Computed values

* La2Y3LuO9 (Cm), -2% (100) biaxial strain: SevenNet-0 (machine-learned potential) atomic volume 14.6 Å³/atom
* Th2Cu (I4/mcm): r2SCAN+SOC average DOS within approximately ±0.2 eV of the Fermi level 1.075 states/eV per atom
* MgZnCu (Imma), uniaxial [100] strain of +2.4%: DFT (LDA) longest Mg–neighbour distance in the first coordination sphere 3.048 Å
* YZrCl2, freestanding sheet, biaxial strain ε_∥ = +2.4%: PET-MAD-S 1.6 (machine-learned potential) ΔE vs. the undeformed cell 9.483 meV atom⁻¹, mean in-plane 2D stress (positive = tensile) 2.167 N/m
* SnBrI, freestanding sheet, cell parameters taken from PbBrI: DFT-PBEsol mean nearest-neighbor separation 3.052 Å, out-of-plane distance between the outermost atoms 3.391 Å, mean distance d_avg of the 6 nearest atoms from the Sn site 3.082 Å
* GeS, freestanding sheet: DFT-PBEsol (remark: doubtful) ionisation energy 6.53 eV
* K2Li8TaNbO10 (P1), +1.6% (010) biaxial strain: optB86b-vdW (remark: doubtful) electron effective mass m* 5.19 m₀
* GaAlPSb (R3m), +3% biaxial strain in (10-10), no Poisson relaxation: PET-OMat-S (machine-learned potential) ΔE vs. the undeformed cell 18.54 meV atom⁻¹, mean in-plane stress (negative in compression) 3.713 GPa
* Cu3Au-type ScIr3, cell parameters taken from ScPt3: DFT-PBE (remark: without LO-TO splitting) highest Γ-point phonon frequency 227 cm^-1
* Ca2TiSnO6 (P4/mmm), pressurized to 3 GPa: DFT-r2SCAN lattice parameter a 3.929 Å, lattice parameter c 7.828 Å, mass density 4.709 g/cm3, mean nearest-neighbor separation 2.091 Å, shortest Sn–X distance (X in the first shell) 1.965 Å, longest Sn–neighbour distance in the first coordination sphere 2.023 Å
* Zn (R-3m): DFT-PBEsol average DOS within approximately ±0.2 eV of the Fermi level 0.262 states/eV per atom, average v_F 14.08 10⁵ m/s
* Y2O2Te (I4/mmm), -1% (001) biaxial strain: DFT-PBEsol static relative permittivity 20.9
* In2GaAlO6 (Cm), +1% (001) biaxial strain: LAK harmonic average of the effective mass of holes over crystal directions 2.450 m₀
* HfTiO4 (P21/c): DFT-PBEsol lattice parameter a 5.598 Å, b lattice parameter 4.730 Å, lattice parameter c 5.614 Å, mass density 7.066 g/cm3, mean nearest-neighbor separation 1.968 Å, conventional unit cell angle β 113.3 degrees [observed: HfTiO4 (Pbcn): density 7.21 g/cm³]
* CoCdB2 (Amm2): DFT-PBE average DOS within approximately ±0.2 eV of the Fermi level 0.548 states/eV per atom, average v_F 2.960 10⁵ m/s
* Cr3PdSi6 (C2/m): DFT-PBE largest local magnetic moment (spin contribution) 1.620 μB
* Os6Al2C (P4/mmm): MACE-MPA-0 (machine-learned potential) atomic volume 13.6 Å³/atom
* α-quartz SiO2 (P3221), -1.5% biaxial strain in the (0001) plane: GW (G0W0 from PBE) computed smallest direct gap 9.110 eV [observed: unstrained SiO2 (P42/mnm): optical gap 8.75 eV (single crystal, 290 K, optical absorption threshold)]
* CaScGa8 (C2/m), +1.5% shear, axes [001] and [010]: DFT-PBEsol mean nearest-neighbor separation 2.614 Å, shortest Ca–X distance (X in the first shell) 3.122 Å, longest Ca–neighbour distance in the first coordination sphere 3.960 Å
* AgZnF3 (Cmcm), at 16 GPa: MACE-MPA-0 (machine-learned potential) atomic volume 11.2 Å³/atom [observed: AgZnF3 (Pm-3m) at ambient pressure: volume 11.77 Å³/atom (diffraction)]
* ZrNbN2 (P-1): DFT-PBEsol average DOS within approximately ±0.4 eV of the Fermi level 0.350 states/eV per atom, ΔE vs. Pmma order -23.19 meV atom⁻¹
* CoPt (P6_3/mmc), collinear AFM, moments changing sign from one (10-10) plane to the next: TPSS (remark: doubtful: it includes the strain energy of another functional's geometry) total energy with respect to the ferromagnetically initialised solution 214.2 meV per Co atom
* ordered In0.6Ga0.4P (I-4m2), uniaxial [100] strain of -2.4%: DFT-PBE harmonic average of the effective mass of holes over crystal directions 0.143 m₀, ΔE vs. the undeformed cell 4.500 meV atom⁻¹, applied uniaxial stress (σ > 0 for tension) -2.474 GPa
* LiAlO2 (P6_3/mmc): HSE06@PBE computed smallest direct gap 5.438 eV
* B20 CoSi (P213), +1.5% biaxial strain in the (111) plane, other dimensions held: GFN1-xTB (tight binding) (remark: without LO-TO splitting) highest Γ-point phonon frequency 387 cm^-1 [observed: unstrained CoSi (P213): highest zone-centre phonon 420 cm⁻¹ (single crystal, infrared reflectivity)]
* Ta5Al2C3 (R-3m): SevenNet-l3i5 (machine-learned potential) isotropic shear modulus μ (Hill approximation) 77.25 GPa, Young's modulus (Voigt–Reuss–Hill average) 204.6 GPa, elastic stiffness constant C11 290.1 GPa, elastic stiffness constant C12 138.4 GPa, elastic stiffness constant C13 149.8 GPa, elastic stiffness constant C33 291.4 GPa
* TaRu2Al (P4/mmm), +0.75% uniaxial strain along [100]: DFT-PBE lattice parameter c 6.083 Å, mass density 11.46 g/cm3, mean nearest-neighbor separation 2.675 Å, shortest Ru–X distance (X in the first shell) 2.666 Å, longest Ru–neighbour distance in the first coordination sphere 3.140 Å, ⟨ε_⊥⟩ -0.189 %
* TiN: DFT-PBE average DOS within approximately ±0.2 eV of the Fermi level 0.425 states/eV per atom, average v_F 7.023 10⁵ m/s, isotropic shear modulus μ (Hill approximation) 186.3 GPa, Young's modulus (Voigt–Reuss–Hill average) 457.5 GPa, elastic stiffness constant C11 583.9 GPa, elastic stiffness constant C12 128.2 GPa [observed: shear modulus 176.2 GPa, Young's modulus 345 GPa, C11 625 GPa (cubic), C12 165 GPa (cubic)]
* MnPd3B2C2 (P-6m2): SevenNet-l3i5 (machine-learned potential) lowest zone-centre optic mode frequency (negative when imaginary) -60.73 cm^-1
* Ti2Ga (P6_3/mmc), uniaxial [11-20] strain of -1%: DFT-PBE atomic volume 16.1 Å³/atom [observed: unstrained Ti2Ga (P63/mmc): volume 16.15 Å³/atom (diffraction)]
* cubic BaSnO3 (Pm-3m), -2.4% (110) biaxial strain: PET-OMAD-S (machine-learned potential) ΔE vs. the undeformed cell 16.49 meV atom⁻¹, mean in-plane stress (negative in compression) -8.165 GPa
* HgBiO2 (P2_1/m): DFT-r2SCAN (remark: doubtful: it includes the strain energy of another functional's geometry) formation energy -0.84 eV atom⁻¹